At the optB88-vdW level, Ba2CuP2 [Cmc2_1, No. 36] shows a mean density of states in a window of roughly ±0.2 eV centred on E_F of 0.616 states/eV per atom. At the OFR2 level, WC-type VC shows a mean density of states in a window of roughly ±0.2 eV centred on E_F of 0.483 states/eV per atom, a Fermi velocity averaged over the Fermi surface of 3.216 10⁵ m/s, a spin polarization near the Fermi level of -4.81 % and a largest atomic spin magnetic moment of 0.681 μ_B. At the vdW-DF-cx level, Bi3S4 [R-3m, No. 166] ((0001) in-plane biaxial strain of +0.8%) shows a mean density of states in a window of roughly ±0.2 eV centred on E_F of 0.335 states/eV per atom. According to AM05, V4Pt [Fmmm] (at 12 GPa) has a mean density of states in a window of roughly ±0.2 eV centred on E_F of 1.083 states/eV per atom. At the WC level, Ta5V2 [R-3m, No. 166] shows a mean density of states in a window of roughly ±0.2 eV centred on E_F of 1.489 states/eV per atom. According to WC, Ta5Ni [Cmmm, No. 65] has a mean density of states in a window of roughly ±0.2 eV centred on E_F of 0.956 states/eV per atom. According to LDA, Fe2CoAlC [P4/mmm, No. 123] (pressure: 3 GPa) has a mean density of states in a window of roughly ±0.2 eV centred on E_F of 0.941 states/eV per atom, a spin polarization near the Fermi level of -8.72 % and a largest atomic spin magnetic moment of 0.185 μ_B. At the HSE06 level, TiPdGe [P-62m, No. 189] (+2.4% uniaxial deformation along [0001]) shows a mean density of states in a window of roughly ±0.2 eV centred on E_F of 0.314 states/eV per atom, an E(ε) − E(0) of 3.544 meV/atom and a uniaxial normal stress (compression negative) of 2.898 GPa. According to SCAN, MnCo2Ni5 [Cmmm, No. 65] has a mean density of states in a window of roughly ±0.2 eV centred on E_F of 0.801 states/eV per atom, a spin polarization near the Fermi level of -62.02 % and a largest atomic spin magnetic moment of 3.418 μ_B. According to rev-vdW-DF2, Ti2ZrSe4Te2 [P-3m1, No. 164] has a mean density of states in a window of roughly ±0.2 eV centred on E_F of 0.336 states/eV per atom. In experiments on U2Rh2Sn (P4/mbm), the ordered moment is 0.53 μB (for U, at 1.9 K, by neutron diffraction, on a single crystal). According to GGA-PBEsol, U2Rh2Sn [P4/mbm, No. 127] (+4.5% (001) biaxial strain, out-of-plane dimension fixed) has a mean density of states in a window of roughly ±0.2 eV centred on E_F of 2.528 states/eV per atom, a spin polarization near the Fermi level of 63.48 %, a largest atomic spin magnetic moment of 1.451 μ_B, an E(ε) − E(0) of 72.16 meV/atom and a direction-averaged in-plane stress σ_ip (positive for tension) of 11.47 GPa. At the GW (G0W0 from PBE) level, bcc Li shows a mean density of states in a window of roughly ±0.2 eV centred on E_F of 0.497 states/eV per atom and a Fermi velocity averaged over the Fermi surface of 8.091 10⁵ m/s.